Computed values

compound, symmetry, method, remark, volume per atom [Å^3/atom], lab value
V₄O₉, "Pnma, No. 62", HSE06 hybrid DFT, doubtful: the cell isn't fully relaxed, 11.9, volume 11.76 Å³/atom (diffraction)